First-principles data

[PET-OMAD-S (machine-learned potential)] rock-salt ZrC (space group Fm-3m): bulk elastic modulus = 230 GPa [expt.: bulk modulus 226 GPa (initial value from lattice parameter compression, shock-based marker pressure scale, high-pressure X-ray diffraction)]
[DFT-PBEsol] Ta2TiC3 (space group #71): bulk elastic modulus = 319 GPa
[DFT-PBEsol] Zn2STe (space group #156), +2% biaxial strain in the (0001) plane: bulk elastic modulus = 53 GPa
[DFT-PBE] rock-salt CaS (space group Fm-3m), at 4 GPa: bulk elastic modulus = 73 GPa [expt.: CaS (Fm-3m) at ambient pressure: bulk modulus 56.7 GPa (298 K, isothermal)]
[PET-OMAD-S (machine-learned potential)] chalcopyrite ZnGeP2 (space group #122): bulk elastic modulus = 80 GPa [expt.: bulk modulus 79 GPa (energy-dispersive x-ray diffraction in a diamond anvil cell)]
[DFT (LDA)] Li2InGaTe4 (space group #82): bulk elastic modulus = 31 GPa
[DFT-PBEsol] wurtzite ZnS (space group #186), -3% biaxial strain in the (11-20) plane: bulk elastic modulus = 90 GPa [expt.: unstrained ZnS (P63mc): bulk modulus 76 GPa (single crystal)]
[DFT-PBEsol] hexagonal close-packed Lu: bulk elastic modulus = 51 GPa [expt.: bulk modulus 47.6 GPa (hcp, 300 K)]